We ran HSE06+D3(BJ) on C24H22N2O4 (space group P-1) (remark: without LO-TO splitting) and found that its top optical phonon is 3265 cm⁻¹.
When FITeZr (space group R3m, No. 160) (R3m chemical order, 55% hetero-pairs) is calculated with rVV10, the energy relative to the R3m order with 40% unlike pairs is 9.959 meV/atom.
We ran r²SCAN on Bi2SbTe4 (space group Imma, No. 74) and found that its energy of formation is -0.1 eV per atom.
We ran PBEsol+DMFT on F6Ni2Pb (space group P-31m, No. 162) and found that its largest lasting moment of a d shell in the paramagnet is 1.931 μB and its largest instantaneous moment of a d shell is 1.948 μB.
We ran GGA-PBEsol on Ni3Au3Sn2 (space group Pm) and found that its calculated band gap is 0.0 eV.
When ordered InTe0.5Se0.5 (space group P3m1, No. 156) is calculated with r2SCAN+D3(BJ), the calculated band gap is 0.6 eV.
When MoS2Se4Sn2 (space group C2/m, No. 12) is calculated with DFT-LDA, the calculated band gap is 0.0 eV.
We ran SevenNet-0 (machine-learned potential) on Cu6NiZn (space group P4/mmm, No. 123) ((001) biaxial strain, ε_∥ = +1.5%, ε_⊥ = 0) and found that its energy relative to the unstrained cell is 4.447 meV/atom and its mean in-plane stress, positive in tension is 3.781 GPa.
When PuIn2 (space group Fd-3m) is calculated with HSE (remark: doubtful), the lowest optical phonon at the zone centre (negative if imaginary) is 13.61 cm⁻¹.
When NO2 (space group P-1, No. 2) is calculated with rVV10, the volume is 13 Å³ per atom. In the lab, NO2 (P21/c) shows a volume of 13.54 Å³/atom (228 K, diffraction).
When 4Hb-S2Ta (space group P63/mmc, No. 194) (+3% uniaxial deformation along [1-100], cell otherwise fixed) is calculated with rMGGAC, the density of states within about 0.4 eV of the Fermi level is 0.528 states/eV per atom.
When AgCsNpS3 (space group Cmcm, No. 63) ((001) biaxial strain, ε = +1.2%) is calculated with HSE, the net moment is 0.5 μB per atom.